Computed values

HSE06 predicts that orthorhombic LiVN2 (Pna21) has a calculated band gap of 2.28 eV.

r2SCAN+U gives tetragonal RbFePdF6 (I-4) a density of 3.85 g/cm³ and an energy above competing phases of 81 meV/atom.

Measurements on Mn2FeO4 (spinel) find a saturation moment per atom of 0.221 μB. r2SCAN gives monoclinic Mn2FeO4 (C2/c) a net moment of 0.00 μB/atom.

PBE gives orthorhombic Cr2SbPSe6 (Pmn21) a net moment of 0.60 μB/atom.

r2SCAN gives cubic LuCd2Al (Fm-3m) a density of 8.45 g/cm³, a cohesive energy of 2.63 eV/atom and a states at Fermi level of 0.19 per eV per atom.

r2SCAN+rVV10 gives TlAlSi2S6 (P1) a volume of 22.4 Å³/atom.

PET-MAD, by classical dynamics predicts that rhombohedral CsBaF3 (R3c) (element: F, temperature: 600, vacancies: 2) has an activation energy of F's diffusion with 2% of its sites empty, in dynamics under a universal potential of 0.30 eV.

r2SCAN gives rhombohedral Ni4TeS7 (R3) a largest atomic moment of 1.33 μB, a magnetisation of 0.00 T and a lead of parallel spins over the best other order of -95 meV per magnetic atom.

HSEsol gives NaAlS2 (I4/mcm) an energy of formation of -1.32 eV/atom.

PBE predicts that orthorhombic Rb2PbO3 (Cmcm) has a calculated least direct gap of 1.23 eV.

r2SCAN predicts that CeCo2Ni (R-3m) has an energy of formation of -0.18 eV/atom.

As measured, LiGaO2 (Pna21) has a band gap of 5.6 eV (powder, optical band gap). HSE06 predicts that LiGaO2 (I-42d) has a calculated band gap of 5.08 eV.

r2SCAN gives TlBaAcCuO5 (P21) an energy of formation of -2.10 eV/atom.

r2SCAN+rVV10 predicts that tetragonal TaNb4MoSn2 (P-4m2) has an energy of formation of -0.22 eV/atom.

r2SCAN+U predicts that orthorhombic Mn3Ti3O8 (P2221) has a net moment of 0.21 μB/atom.

r2SCAN+rVV10 predicts that trigonal CaMn2P2 (P-3m1) has a magnetisation of 0.00 T.

r2SCAN, harmonic predicts that CsCl-type RhAl has a lowest optical phonon at Γ (negative if imaginary) by r2SCAN of 290 cm⁻¹, a highest phonon at Γ without the LO shift by r2SCAN of 290 cm⁻¹, a lowest phonon among the waves that double the cell (negative if imaginary) by r2SCAN of 140 cm⁻¹, a most imaginary phonon (negative, or 0 if there is none) by r2SCAN of 0 cm⁻¹, a top of the phonon spectrum by r2SCAN of 411 cm⁻¹ and a mean phonon frequency by r2SCAN of 239 cm⁻¹.

r2SCAN gives orthorhombic U4B3C5 (Pmm2) (remark: the magnetic order is undecided) a largest atomic moment of 1.13 μB, a magnetisation of 0.23 T, a size of the spin polarisation at Fermi level of 32 % and a lead of parallel spins over the best other order of -7 meV per magnetic atom.

HSE06 gives monoclinic MoCl3 (C2/m) a net moment of 0.00 μB/atom.

r2SCAN gives orthorhombic CsScO2 (Cmce) a density of 3.93 g/cm³, an energy above competing phases of 21 meV/atom and a cohesive energy of 5.46 eV/atom.

r2SCAN predicts that tetragonal BaMg4GeAs2 (P4/mmm) has a net moment of 0.00 μB/atom.

PET-MAD, harmonic (on a structure that the potential relaxed and DFT didn't) gives MgBe2H6 (C2/c) a lowest optical phonon at Γ (negative if imaginary) by a learned potential of 154 cm⁻¹, a highest phonon at Γ without the LO shift by a learned potential of 2036 cm⁻¹, a lowest phonon among the waves that double the cell (negative if imaginary) by a learned potential of 91 cm⁻¹, a most imaginary phonon (negative, or 0 if there is none) by a learned potential of 0 cm⁻¹, a top of the phonon spectrum by a learned potential of 2058 cm⁻¹ and a mean phonon frequency by a learned potential of 892 cm⁻¹.

r2SCAN predicts that hexagonal Sc2Ti2CuP4 (P-6m2) has a calculated band gap of 0.00 eV.

r2SCAN+rVV10 predicts that orthorhombic K2NiP2 (Cmcm) has a density of 2.77 g/cm³, an energy above competing phases of -32 meV/atom and a cohesive energy of 3.35 eV/atom.

r2SCAN predicts that triclinic Y4B3C4 (P-1) (no spin) has a calculated band gap of 0.00 eV.

r2SCAN gives cubic Sc3SnB (Pm-3m) a density of 4.37 g/cm³, an energy above competing phases of -11 meV/atom, a cohesive energy of 4.99 eV/atom and a states at Fermi level of 0.24 per eV per atom.

r2SCAN+rVV10 gives monoclinic Sb2AsTe2 (C2/m) a volume of 30.5 Å³/atom.

r2SCAN+rVV10 gives rhombohedral TlPb2ScS4 (R-3m) a bulk modulus of 53 GPa.

PBEsol gives alpha-NaMnO2 (C2/m) a width W of the frontier d bands of 2.10 eV, a strongest hopping in the frontier d bands of 0.285 eV and a spread of the frontier d orbitals' levels of 0.71 eV.

r2SCAN gives half-Heusler CePtBi a largest atomic moment of 0.93 μB, a magnetisation of 0.00 T and a lead of parallel spins over the best other order of -1 meV per magnetic atom.

Experimentally, Ti3Al (P63/mmc) has a formation enthalpy of -23.5 kcal/mol, or -0.255 eV/atom (298 K). LDA predicts that cubic Ti3Al (Fm-3m) has an energy of formation of -0.14 eV/atom.

HSE06 predicts that RbBaAlF6 (F-43m) has a net moment of 0.00 μB/atom.